Computed values

TeF6 (R-3) was studied in r²SCAN+rVV10, where its average volume per atom equals 13.7 Å^3/atom.

BaIrO3 (Pnma, orthorhombic) was studied in r²SCAN, where its average volume per atom equals 14.8 Å^3/atom. Measurements on BaIrO3 (Pm-3m) find a volume of 13.79 Å³/atom (diffraction).

YWO4 (P-1, triclinic) was studied in r²SCAN, where its average volume per atom equals 13.1 Å^3/atom.

Na2CuV2O8 (P2_1, monoclinic) was studied in r²SCAN+U, where its average volume per atom equals 13.2 Å^3/atom.

Gd13Bi3O24 (Pm) was studied in r²SCAN, where its average volume per atom equals 14.5 Å^3/atom.

Within rev-vdW-DF2, W2Ge (P4/nmm, tetragonal) is found to have an average volume per atom of 15.5 Å^3/atom.

Y3Pt5Se (P4/nmm, tetragonal) was studied in r²SCAN, where its average volume per atom equals 19.8 Å^3/atom.

Co4PtGe (Amm2) was studied in r²SCAN, where its average volume per atom equals 12.1 Å^3/atom.